Computed values

- zircon ThGeO4(1 1 0) surface, 12.8 Å film: r2SCAN+D3(BJ) E_vac − E_VBM 7.33 eV
- orthorhombic ordered TiNCl0.5Br0.5 (space group Pmm2), two-dimensional (2D) nanosheet, 1 layer: PBE+D3(BJ) direction-averaged hole mass mh (harmonic mean) 0.200 m0
- orthorhombic In2GaSb3(0 1 0) surface (space group Imm2), 6.8 Å film: PBE+D3 surface formation energy 0.56 J/m2
- monoclinic ZnWO4 (space group P2/c): PET-OMat-S (machine-learned potential) average volume per atom 11.6 Å³ per atom [observed: volume = 11.03 Å³/atom (diffraction)]
- Sr2HfZrO6 (space group I4/m), (100) surface, 8.6 Å film: DFT-HSE06 calculated band gap 5.07 eV
- cubic AgIr3 (space group Pm-3m): PET-OMat-S (machine-learned potential) enthalpy of mixing ΔH_mix with respect to pure Fm-3m iridium and Fm-3m silver 463.1 meV/atom
- tetragonal PbF4 (space group I4/mmm), neutral F vacancy (V_F) (1-fold site), 25-atom cell: r2SCAN+rVV10 net spin magnetisation per cell 1 μB, largest local magnetic moment (spin contribution) 0.266 μB
- W4MoN5 (space group P-6m2): rev-vdW-DF2 DOS within ~0.4 eV of EF 0.548 states/eV per atom
- M'-type YTaO4, neutral Y-on-Ta antisite defect (Y_Ta), 24-atom cell, from the pure elements: SevenNet-l3i5 (machine-learned potential) defect formation enthalpy ΔHf 4.20 eV
- monoclinic Mn2Au5(1 0 0) surface (space group C2/m), 13.5 Å film: DFT-PBEsol electron work function 4.75 eV
- orthorhombic ordered Sn0.5Si0.5O2(0 1 0) surface (space group Cmmm), 9.7 Å film: LAK electron affinity 5.14 eV
- SiO2 (space group Ima2), neutral O vacancy (site 2 of 3), 36-atom cell: DFT-PBEsol avg. 1NN radial relaxation around the defect (+ outward, − inward) -0.308 Å, largest atomic shift in the host crystal 0.388 Å